Simulation summary

DFT (PBE) predicts that a (110)-oriented film of Ni3Pd (about 8 Å thick ({111} on the underlying cubic axes), with Pt for the outermost Pd) has a total magnetic moment per atom of 0.6 Bohr magnetons per atom. PET-OMat-S (machine-learned potential) predicts that the (11-20) SnCdSb2 surface [P3m1, trigonal] (6.9 Å film) has a surface formation energy of 0.3 J/m². MACE-MPA-0+D3(BJ) (machine-learned potential) predicts that GaInSe2 [R3m, rhombohedral] has a formation energy from the elements of -0.5 eV atom⁻¹. HSE06@PBE gives substitutional Si on the B site in a sheet of BN (1 in 16) an E_vac − E_VBM of 5.2 eV. DFT-LDA gives a 2D sheet of Sn2GeSe6 [R-3, rhombohedral] (1 layer) an E_vac − E_VBM of 6.0 eV. r²SCAN+D3(BJ) gives a neutral Sb vacancy defect (site 1 of 3) in BiSb3Se2Te4 [Cm, monoclinic] (30-atom cell) (remark: doubtful) a total spin moment per cell of 0.348 Bohr magnetons and a maximum spin magnetic moment on a single atom of 0.033 Bohr magnetons. DFT (r2SCAN) gives the (010) ZnCdSe2 surface [Pmc21, orthorhombic] (14.4 Å film) a surface formation energy of 0.4 J/m². DFT (PBE) gives substitutional Ag on the Mg site in ilmenite-type MgGeO3 [R-3, rhombohedral] (1 in 8) a theoretical largest gap near EF of 2.083 eV and a theoretical HOMO-LUMO energy gap ΔEHL of 0.000 eV. When undoped MgGeO3 (Pbca) is measured, the optical gap is 5.68 eV (polycrystal, 295 K, diffuse reflectance). DFT (PBEsol) predicts that the (100) TiHfN surface [Cmmm, orthorhombic] (7.0 Å film) has a DOS near EF (about ±0.2 eV) of 0.713 states/eV per atom. hybrid DFT (HSE06) predicts that a neutral Te vacancy (site 7 of 7) in GeBi2Sb2Te7 [P3m1] (48-atom cell) (remark: doubtful: the step to a band edge, which was taken from another method's bands, may not hold here) has a theoretical largest gap near EF of 0.585 eV and a theoretical HOMO-LUMO energy gap ΔEHL of 0.585 eV. PBE+D3(BJ) gives PtSTe [P-3m1] a DOS near EF (about ±0.4 eV) of 0.420 states/eV per atom. revTPSS predicts that MnTiB [Fmmm, orthorhombic] has a DOS near EF (about ±0.4 eV) of 0.812 states/eV per atom. DFT (PBE) gives the (100) CuAu2Pt3 surface [C2/m, monoclinic] (4.3 Å film) a mean nearest-neighbour (NN) spacing of 2.701 Å, a slab thickness between the outermost nuclei of 3.086 Å and a minimum atomic pair distance r_min of 2.673 Å. PBE+D3(BJ) predicts that a 2D sheet of Sn3GeSe8 [P-3m1, trigonal] (2 layers) has an E_vac − E_CBM of 5.5 eV. DFT (PBEsol) predicts that Al has a cell length a of 4.015 Å, a mass density of 2.770 g/cc, a mean nearest-neighbour (NN) spacing of 2.839 Å and a minimum atomic pair distance r_min of 2.839 Å. In the lab, Al (Fm-3m) shows a = 4.02 Å (fcc) and a density of 2.7 g/cm³ (cubic, 293 K). DFT-LDA gives the (010) CuAgO2 surface [C2/m, monoclinic] (8.5 Å film) a DOS near EF (about ±0.2 eV) of 0.656 states/eV per atom.